potassium manganese mercury chloride K2MnHgCl6 (space group P-1), (110) slab, 14.4 Å thick film
functional: DFT (r2SCAN)
remark: not the ground state
maximum spin magnetic moment on a single atom: 4.401 μ_B

Pb2SeTe (space group Pm)
functional: SOGGA
remark: doubtful: the k-mesh, or the interpolation on it, may be too coarse
calculated widest gap in the density of states around EF: 0.413 eV
calculated highest occupied to lowest unoccupied eigenvalue gap: 0.413 eV
lab value: PbSe0.5Te0.5 (alloy, Fm-3m): band gap = 0.3 eV (300 K, optical gap)

intermetallic Ir5CoAl4, (110) film, approx. thickness 8 Å, Ni instead of the outermost Co
functional: hybrid DFT (HSE06)
calculated energy band gap: 0.0 eV

HfCrN (space group P4/nmm), Fe substituting for Cr, 1 in 8
functional: PBEsol+SOC
remark: doubtful
electronic DOS in a window of about ±0.4 eV centered on the Fermi energy: 0.496 states/eV per atom
total magnetic moment per cell: 2.629 μ_B
maximum spin magnetic moment on a single atom: 1.573 μ_B
largest single-atom μ_orb (magnitude): 0.028 μ_B

intermetallic Fe2Pt6Ni (space group Fmmm)
functional: DFT (r2SCAN)
E_f: -0.3 eV atom⁻¹

AgBO2 (space group C2/c)
functional: MACE-MPA-0 (machine-learned potential)
wavenumber of the lowest-lying optical phonon at the Brillouin zone centre (negative if imaginary): 76.54 1/cm

SrHgSn (space group Cmc21), neutral Sr vacancy, 24-atom cell, from the pure elements
functional: PET-MAD-S 1.6 (machine-learned potential)
energy of formation: 2.8 eV

Y3NiGa3Si2 (space group P-62m), (10-10) surface, 5.9 Å film
functional: DFT (r2SCAN)
γ_surf: 1.2 J m-2